Formula  Space group  System  Theory  Remark  Result  observed
ordered Ge<sub>0.25</sub>Si<sub>0.75</sub>  R-3, rhombohedral  ε = +1% along [0001], all other strain components zero  r2SCAN  -  mean distance to the nearest neighbour 2.346 Å; shortest distance from Ge to its first shell of neighbours 2.433 Å; longest distance from Ge to its first shell of neighbours 2.452 Å  -
cubic CaZrF6  Fm-3m  +0.8% biaxial strain in the (001) plane  HSE06  -  computed band gap 9.20 eV  -
monoclinic bismuth oxide  -  pressure: 5 GPa  r2SCAN  -  static dielectric constant 32.0  Bi2O3 (P21/c) at ambient pressure: static permittivity = 18.2 (298 K, at 2 MHz)
ordered Ge<sub>0.5</sub>Si<sub>0.5</sub>O<sub>2</sub>  Cmmm, orthorhombic  pressure: 4 GPa  HSE06+BSE  -  refractive index at 589 nm with excitons 1.919  -
CsLi<sub>2</sub>SeCl  I4mm, tetragonal  -  PET-OMAD-S (machine-learned potential)  -  formation energy -1.51 eV/atom  -
Sr<sub>2</sub>As<sub>2</sub>O<sub>2</sub>Se<sub>3</sub>  C2/m, monoclinic  -  r2SCAN+D3(BJ)  -  hole mass (harmonic mean over directions) 0.297 m_e  -
T′-lanthanum cuprate  I4/mmm, tetragonal  -  LDA  -  volume 13.9 Å³/atom  La2CuO4 (Cmce): volume = 13.58 Å³/atom (diffraction)
Na<sub>2</sub>InYI<sub>6</sub>  R3, rhombohedral  -  PBEsol  -  shear modulus (Hill average) 4.59 GPa; Young's modulus (Hill average) 12.44 GPa; elastic constant C11 19.11 GPa; elastic constant C12 10.96 GPa; elastic constant C13 11.84 GPa  -
LiLaPtSn  F-43m  on the lattice of LiScPtSn  sX-LDA  -  computed smallest direct gap 1.031 eV  -
HfSnS<sub>4</sub>  P3m1, trigonal  -0.75% (0001) biaxial strain  MACE-MPA-0+D3(BJ) (machine-learned potential)  -  volume 21.6 Å³/atom  -
ordered Sn<sub>0.125</sub>Si<sub>0.875</sub>  Cm, monoclinic  -  GFN1-xTB (tight binding)  -  lowest optical phonon at the zone centre (negative if imaginary) 57.45 cm⁻¹  -
RbCdSbBr3Cl3  P1  +1.6% [100] uniaxial strain, lateral dimensions fixed  BLYP  -  energy relative to the unstrained cell 0.741 meV/atom; uniaxial stress, positive in tension 0.352 GPa  -
strontium selenide (SrSe)  R3m, rhombohedral  -  rSCAN  -  volume 31.1 Å³/atom  SrSe (Fm-3m): volume = 30.23 Å³/atom (diffraction)
IrAl3  P2/c  -  rev-vdW-DF2  doubtful: it includes the strain energy of another functional's geometry  formation energy -0.44 eV/atom  -
Au<sub>2</sub>Ga<sub>2</sub>S<sub>3</sub>Se  P3m1, trigonal  pressure: 3 GPa  HSE06+D3(BJ)  -  computed band gap 0.00 eV  -
Ga2I3Br  C2  -  PBE0  doubtful: it includes the strain energy of another functional's geometry  energy of mixing from GaI2 and GaBr2 in the C2/m structure 5.770 meV/atom  -